DFT results

## cubic K4HF3 in Pm-3m
PET-MAD-S 1.6 (machine-learned potential) results
formation energy from the elements: -2.30 eV/atom

## trigonal Sn2MoS2Se4 in P3m1
vdW-DF2 results
calculated VBM–CBM gap: 0.00 eV

## monoclinic Y2In2SeS5 in Cm
optPBE-vdW results
remark: doubtful: it includes the strain energy of another functional's geometry
formation energy from the elements: -1.40 eV/atom

## orthorhombic Cu2CdHfSe4 in Aem2
r²SCAN results
remark: doubtful
electron effective mass m*: 0.91 mₑ

## TiB in Pnma
AM05 results
density of states within about 0.2 eV of the Fermi energy: 0.507 states/eV per atom

## orthorhombic Mg2AgAuS4 in Cmmm
r²SCAN results
formation energy from the elements: -0.79 eV/atom

## rutile MgF2
GGA-PBEsol results
V/N: 10.9 Å³/atom
measured: volume = 10.87 Å³/atom (diffraction)

## rhombohedral Mo3Si4C7 in R3m, at 7.5 GPa
v2-sregTM results
calculated VBM–CBM gap: 0.00 eV

## triclinic C42H24N16S2 in P-1
r²SCAN+D3(BJ) results
density of states within about 0.4 eV of the Fermi energy: 0.065 states/eV per atom
G_Hill: 5.83 GPa
Young's modulus (Voigt–Reuss–Hill average): 15.31 GPa
νH: 0.314

## Pb4MnSe2Te3 in I4mm, +2.4% biaxial strain in the (001) plane
r²SCAN results
remark: not the ground state
largest single-site spin moment (m_max): 4.591 Bohr magnetons
strain energy Es: 11.94 meV atom⁻¹
⟨σ∥⟩ (tension positive): 2.396 GPa

## rhombohedral YPd4Cu2Si in R-3m, +0.75% biaxial strain in the (0001) plane
r²SCAN+D3(BJ)-ATM+SOC results
V/N: 15.2 Å³/atom

## tetragonal Cs2HfF4I2 in I4/mmm
PET-MAD-S 1.6 (machine-learned potential) results
remark: without LO-TO splitting
highest-frequency Γ mode without LO–TO splitting: 583 1/cm